Compound & Space group & System & lab value & Functional & Remark & Result \\
\hline
hexagonal ReB$_2$ & P6$_3$/mmc & - & volume = 9.08 Å³/atom (diffraction) & SevenNet-l3i5 (machine-learned potential) & - & volume per atom 9 Å³/atom \\
ordered PbZr$_{0.5}$Ti$_{0.5}$O$_3$ & Pmm2 & uniaxially strained by +0.75% along [100] & - & DFT-PBE & - & computed minimum direct energy gap 2.249 eV \\
ZrSnSe$_4$ & - & two-dimensional (2D) nanosheet, cell parameters taken from ZrSnS$_4$ & - & DFT (LDA) & - & electronic DOS in a window of about ±0.2 eV centered on the Fermi energy 0.206 states/eV per atom \\
In$_3$GaAl$_2$P$_6$ & P3m1 & [11$\bar{2}$0], [0001] shear strain component = +3.38% & - & DFT-PBEsol & - & nearest-neighbor distance averaged over all atoms 2.422 Å; shortest Al nearest-neighbour distance 2.354 Å; distance from aluminum to the furthest atom in its first coordination sphere 2.433 Å \\
Ga$_2$NAs & P3m1 & - & - & DFT-r2SCAN & - & volume per atom 17 Å³/atom \\
FeMn$_3$Te$_4$ & C2/m & - & - & MACE-MPA-0 (machine-learned potential) & - & heat of formation -0.1 eV per atom \\
W$_3$Mn$_3$B$_4$ & Amm2 & - & - & DFT-PBEsol & - & distance from tungsten to the furthest atom in its first coordination sphere 2.335 Å \\
ordered Bi$_2$Te$_{1.5}$S$_{0.5}$Se & Pm & -3% strain along the [001] axis, no transverse cell relaxation & - & GFN1-xTB (tight binding) & - & total energy per atom referenced to zero strain 5.402 meV atom⁻¹; uniaxial normal stress (compression negative) -2.375 GPa \\
ordered Cd$_{0.5}$Zn$_{0.5}$SnO$_3$ & R3 & under biaxial strain of -0.75% in the (10$\bar{1}$0) plane & - & DFT-PBEsol & doubtful & hole effective mass m$_h$* harmonically averaged over directions 2.637 mₑ \\
Sb$_2$Te$_3$ & - & two-dimensional (2D) nanosheet & - & DFT-PBEsol & - & nearest-neighbor distance averaged over all atoms 2.903 Å; height difference Δz between the highest and lowest atoms 6.445 Å; lattice parameter a 4.218 Å; unit-cell parameter b 10.50 Å; mean radius of the first coordination shell around the tellurium site 2.945 Å \\
4H-ZnS & P6$_3$mc & - & volume = 19.81 Å³/atom (4-layer polytype, diffraction) & Stillinger-Weber (force field) & - & volume per atom 20 Å³/atom \\
Pd$_3$Co & C2/c & - & Pd3Co (phase not stated): ordered moment = 1.92 μB (for Co, neutron diffraction) & DFT-PBEsol & - & electronic DOS in a window of about ±0.2 eV centered on the Fermi energy 1.221 states/eV per atom; spin polarization near E$_F$ -69.03 %; maximum local spin moment 2.054 Bohr magnetons \\
ordered WS$_{0.75}$Se$_{1.25}$ & P3m1 & under biaxial strain of -2% in the (0001) plane & - & r2SCAN+D3(BJ) & - & lattice parameter a 3.183 Å; c 25.87 Å; crystal density 8.973 g/cm³; nearest-neighbor distance averaged over all atoms 2.467 Å; shortest S nearest-neighbour distance 2.401 Å; distance from sulfur to the furthest atom in its first coordination sphere 2.408 Å \\
PbZn3Se2Te2 & Pm & - & - & DFT-r2SCAN & - & average distance from the Pb site to its 4 nearest neighbors 3.063 Å \\
B$_2$NP & P3m1 & - & - & PET-OMat-S (machine-learned potential) & - & incompressibility 209 GPa \\
Li$_8$VO$_6$ & R$\bar{3}$ & - & - & DFT-PBE & - & maximum local spin moment 1.063 Bohr magnetons \\
ZnCrAlO$_4$ & Imma & - & - & PBE+U & - & lattice parameter a 5.840 Å; unit-cell parameter b 5.917 Å; c 8.355 Å \\
delafossite AgInO$_2$ & - & - & - & optB88-vdW & - & Voigt–Reuss–Hill shear modulus 21.73 GPa; isotropic Young's modulus in the Voigt–Reuss–Hill (VRH) scheme 61.22 GPa; C$_{11}$ 161.3 GPa; C$_{12}$ 68.40 GPa; C$_{13}$ 71.87 GPa \\
ordered Sn$_{0.2}$Ge$_{0.8}$Te & Cm & under biaxial strain of +1.2% in the (001) plane & - & DFT-PBE & doubtful & hole effective mass m$_h$* harmonically averaged over directions 0.109 mₑ \\
Sn$_3$ZrPtS$_7$ & I4mm & - & - & DFT-PBE & doubtful: it includes the strain energy of another functional's geometry & heat of formation -0.4 eV per atom \\
ordered SnGe$_{0.5}$Si$_{1.5}$N$_4$ & Pm & ε$_{biax}$ = -3% in the (010) plane, all other strains zero & - & PET-OMat-S (machine-learned potential) & - & total energy per atom referenced to zero strain 24.96 meV atom⁻¹; average in-plane stress (tensile positive) -10.68 GPa \\
ordered W$_{0.5}$Mo$_{0.5}$Se$_{0.5}$Te$_{1.5}$ & P3m1 & - & - & DFT-PBEsol & - & computed bandgap 0.6 eV \\
BeSiN$_2$ & P3m1 & - & - & DFT-PBE & - & computed minimum direct energy gap 3.713 eV \\
Cs2FCl & R-3m & - & - & HSE06@PBE & - & computed bandgap 6.3 eV \\